DFT results

| compound | space group | system | functional | remark | result | expt. |
|---|---|---|---|---|---|---|
| HfAg2 | P6/mmm | - | rSCAN | - | average volume per atom 18.3 Å³/atom | - |
| Ta2GaC | R-3m | - | r2SCAN+D3(BJ) | - | enthalpy of formation -0.50 eV/atom | - |
| Cd2Hg2SeS2Te | Pm | +2% [010] uniaxial strain, lateral dimensions fixed | PBEsol | - | lowest zone-center optical phonon frequency (negative if imaginary) 18.82 cm-1 | - |
| NbNi2 | Immm | - | vdW-DF-cx | doubtful: the differences between the cells may be largely numerical noise or rounding | lowest zone-center optical phonon frequency (negative if imaginary) 174.7 cm-1 | - |
| ilmenite-type LiNbO3 | - | +1% biaxial strain parallel to (0001) | r²SCAN | without LO-TO splitting | highest phonon wavenumber at q = 0 (without LO–TO splitting) 780 cm-1 | unstrained LiNbO3 (R-3): highest zone-centre phonon 738 cm⁻¹ (powder, Raman scattering) |
| Cs2PtH2 | I4/mmm | - | r²SCAN | - | computed energy gap 1.82 eV | - |
| As4O2SeS3 | P1 | - | HSE06+D3(BJ) | - | m_h* (harmonic average over directions) 0.472 m_0; shear modulus (VRH average) 15.15 GPa; Young's modulus E in the Hill approximation 36.70 GPa; highest zone-center phonon frequency of the computed cell 760.9 cm-1; Hill-averaged Poisson ratio 0.211 | - |
| W4C3 | Cmmm | - | PBEsol | - | Debye characteristic temperature from elastic data 530.1 K | - |